First-principles data

ScSe (space group #187) | SevenNet-0 (machine-learned potential) | volume: 21.0 Å³ per atom; vs experimental value: ScSe (Fm-3m): volume 20.09 Å³/atom (diffraction)
TiNiSi4 (space group #166), uniaxial strain ε = -0.75% along [11-20] | r2SCAN | lattice constant c: 22.72 Å | density: 4.160 g/cm³ | mean distance to the nearest neighbour: 2.353 Å | shortest distance from Si to its first shell of neighbours: 2.275 Å | longest distance from Si to its first shell of neighbours: 2.986 Å | mean transverse strain: 0.211 %
Ca3ZnN2O (space group #123) | WC | volume: 15.0 Å³ per atom
Ga4AlPSb4 (space group #160) | HISS (remark: doubtful) | calculated band gap: 0.23 eV
chalcopyrite AgAlTe2 | HSE06 | calculated smallest direct gap: 2.074 eV; vs experimental value: band gap 2.27 eV (chalcopyrite, direct)
Si6GeCSn4 (space group #5), (001) in-plane biaxial strain of +2.4%, no out-of-plane cell relaxation | PBEsol | lowest optical phonon at the zone centre (negative if imaginary): 65.08 cm⁻¹
TaVNi6 (space group Cmmm), +3% uniaxial strain along [100] | r2SCAN (remark: without LO-TO splitting) | highest zone-center phonon: 281 cm⁻¹
Mo3Nb3Pt2 (space group #155) | HSE06 (remark: doubtful: the average over energy may be far from the value at the Fermi level itself, and can even change the other way) | density of states within about 0.2 eV of the Fermi level: 0.776 states/eV per atom